First-principles data

Task: estimate the AM05 result for LaZnIn2 (P4/mmm).
Answer: mean atomic volume 24.4 Å³/atom

Task: estimate the DFT (PBEsol) result for ZnLaGe (No. 191).
Answer: elastic stiffness constant C33 76.79 GPa, elastic stiffness constant C44 42.04 GPa, isotropically averaged Drude plasma energy 3.749 eV, basal-plane Drude plasma energy ħω_p 3.795 eV, ωp ∥ c 3.655 eV and orientation-averaged ρλ product 16.98 10⁻¹⁶ Ω m²

Q: What does DFT (r2SCAN) give for MoN (P63/mmc) (+2.4% biaxial strain in the (10-10) plane, other dimensions held)?
A: The mean nearest-neighbor separation is 2.177 Å, the min. Mo–1NN distance is 2.153 Å and the first-shell Mo bond distance (max.) is 2.262 Å.

Task: estimate the PET-MAD-S 1.6 (machine-learned potential) result for Ti3Cu (Pm-3n) (remark: without LO-TO splitting).
Answer: highest phonon wavenumber at q = 0 (without LO–TO splitting) 278 cm⁻¹

Q: What does CHGNet 0.3.0 (machine-learned potential) give for Ni3ZnC (Pm-3m) (-0.8% biaxial strain in the (001) plane) (remark: without LO-TO splitting)?
A: The highest phonon wavenumber at q = 0 (without LO–TO splitting) is 453 cm⁻¹.

Q: What does hybrid DFT (HSE06) give for TiWC (No. 164)?
A: The computed electronic band gap is 0.00 eV.

Q: What does PET-OMAD-S (machine-learned potential) give for Ga5In2P4As3 (No. 8)?
A: The Debye temperature from elastic constants is 321.6 K.

Task: estimate the SevenNet-0 (machine-learned potential) result for ordered Mg0.25Hg0.125Zn0.625Se (No. 156) (+1.5% uniaxial strain along [11-20]) (remark: without LO-TO splitting).
Answer: highest phonon wavenumber at q = 0 (without LO–TO splitting) 276 cm⁻¹

Task: estimate the DFT (PBEsol) result for Cs2TeS2 (No. 36).
Answer: bulk modulus B0 16 GPa

Q: What does hybrid DFT (HSE06) give for HfBi2CaO6 (No. 146) (-3.6% biaxial strain in the (0001) plane, other dimensions held) (remark: without LO-TO splitting)?
A: The highest phonon wavenumber at q = 0 (without LO–TO splitting) is 694 cm⁻¹.

Q: What does BEEF-vdW give for GaNaAs (No. 12) (-1% biaxial strain in the (001) plane) (remark: doubtful: the pseudopotential, basis or grid may have caused an error)?
A: The lowest q = 0 optical phonon frequency ν_opt (minus sign if imaginary) is 29.23 cm⁻¹.

Task: estimate the SevenNet-0 (machine-learned potential) result for ScCa2IO6 (No. 146).
Answer: G_VRH 25.53 GPa, Young's modulus (Voigt–Reuss–Hill average) 67.48 GPa, elastic stiffness constant C11 116.0 GPa, elastic stiffness constant C12 72.23 GPa, elastic stiffness constant C13 34.68 GPa and elastic stiffness constant C33 78.39 GPa

Task: estimate the r²SCAN+D3(BJ) result for ordered HfS1.25Te0.75 (No. 6) (+1.6% uniaxial strain along [100], other dimensions held).
Answer: lowest q = 0 optical phonon frequency ν_opt (minus sign if imaginary) 16.20 cm⁻¹

Q: What does DFT-LDA give for Y2TeS (R3m) (remark: doubtful: it includes the strain energy of another functional's geometry)?
A: The heat of formation is -1.91 eV per atom.

Task: estimate the AM05 result for ordered In0.25Al0.75As0.5P0.5 (No. 156).
Answer: heat of formation -0.37 eV per atom

Task: estimate the hybrid DFT (HSE06) result for InAlP2 (P-4m2) (at 1 GPa).
Answer: computed electronic band gap 2.12 eV
As measured, In0.5Al0.5P (zincblende random alloy, F-43m) has a smallest direct gap of 2.6 eV (film, low-temperature optical absorption).

Task: estimate the r²SCAN+rVV10 result for SnAs2Te4 (No. 166).
Answer: heat of formation -0.06 eV per atom

Q: What does HISS give for RuMo2TiN2 (No. 44)?
A: The computed electronic band gap is 0.00 eV.

Task: estimate the r²SCAN+rVV10 result for Mg2Ga3AlO8 (R3m) (-1.5% biaxial strain in the (0001) plane).
Answer: computed electronic band gap 4.08 eV

Q: What does optB88-vdW give for AuSiAs (No. 160) (+3% uniaxial strain along [11-20])?
A: The computed Eg (direct) is 1.215 eV.

Task: estimate the DFT (r2SCAN) result for ordered Ge0.5Si0.5C (No. 160) (+1% uniaxial strain along [0001], other dimensions held).
Answer: mean nearest-neighbor separation 1.779 Å, min. Ge–1NN distance 1.971 Å and first-shell Ge bond distance (max.) 1.971 Å

Task: estimate the DFT (r2SCAN) result for ordered Ta0.5Nb0.5W0.5Mo0.5 (No. 99).
Answer: mean atomic volume 16.7 Å³/atom

Q: What does hybrid DFT (HSE06) give for ordered Cd0.5Hg0.25Zn0.25S0.25Te0.75 (No. 38)?
A: The mean atomic volume is 31.1 Å³/atom.

Task: estimate the PET-OMat-S (machine-learned potential) result for AlScLa2O6 (No. 148).
Answer: G_VRH 82.82 GPa, Young's modulus (Voigt–Reuss–Hill average) 213.0 GPa, elastic stiffness constant C11 294.1 GPa, elastic stiffness constant C12 123.2 GPa, elastic stiffness constant C13 94.52 GPa and elastic stiffness constant C33 282.0 GPa